Computed values

revPBE gives Ga2AlAs3 (Imm2) (+3% uniaxial strain along [010]) a wavenumber of the lowest-lying optical phonon at the Brillouin zone centre (negative if imaginary) of 78.95 cm⁻¹.
PBE predicts that wurtzite AlSb (-2% (10-10) biaxial strain) (remark: doubtful) has a static relative permittivity of 12.8. Experimentally, unstrained AlSb (F-43m) has a static permittivity of 12.04.
HSE06 gives GeSi4 (R-3m) (-1.5% (0001) biaxial strain) a calculated E_g of 1.04 eV. In the lab, Si0.8Ge0.2 (alloy, amorphous) shows an optical gap of 1.62 eV (film, hydrogenated (a-Si1-xGex:H), glow discharge).
rVV10 predicts that Al2NBr (P-6m2) has a calculated E_g of 0.00 eV.
PBEsol gives Ti2NbVSi4 (Pmmm) a formation energy per atom of -0.51 eV/atom.
PBE+U predicts that Cs3V2F9 (P63/mmc) has a maximum atom-resolved spin moment of 1.890 Bohr magnetons.
LDA predicts that ScGaAl2N4 (P-42m) has an atomic volume of 11.3 Å^3/atom.
rSCAN predicts that TaVN2 (Imm2) (remark: doubtful: it includes the strain energy of another functional's geometry) has a formation energy per atom of -1.36 eV/atom.